First-principles data

crystal & space group & case & lab value & functional & result \\
\hline
V$_2$Ru & P$\bar{3}$m1 & - & - & PET-OMat-S (machine-learned potential) & lowest optical-branch frequency at the BZ center (negative for an imaginary mode) 191.3 1/cm \\
gallium nitride (GaN) & R3m & - & GaN (P63mc): volume 11.52 Å³/atom (diffraction) & MACE-MPA-0 (machine-learned potential) & atomic volume 11.7 Å³/atom \\
MgInAlSe4 & I-4 & - & - & PET-OMat-S (machine-learned potential) & formation energy -0.87 eV/atom \\
BaLaCu$_4$ & P6/mmm & - & - & HSE12s & computed bandgap 0.00 eV \\
Ti$_2$RhAl$_3$ & P3m1 & - & - & PBEsol & atomic volume 15.6 Å³/atom \\
ordered Mg$_{0.75}$Zn$_{0.25}$O & Cmmm & -2% (001) biaxial strain & - & r2SCAN & computed direct band gap 4.418 eV \\
Hf$_2$CAl & R3m & - & - & r2SCAN & (ρλ)_ab 14.93 10⁻¹⁶ Ω m²; ρ$_{0λ}$ along c 171.9 10⁻¹⁶ Ω m² \\
BeMg$_2$ZnTe$_4$ & P$\bar{4}$2m & - & - & r2SCAN & mass per unit volume 4.460 g cm⁻³; mean nearest-neighbour (NN) spacing 2.590 angstrom; lattice constant a 6.124 angstrom; lattice constant c 6.288 angstrom; avg. distance from Zn to its 4 NNs 2.673 angstrom; avg. distance from Mg to its 4 NNs 2.774 angstrom \\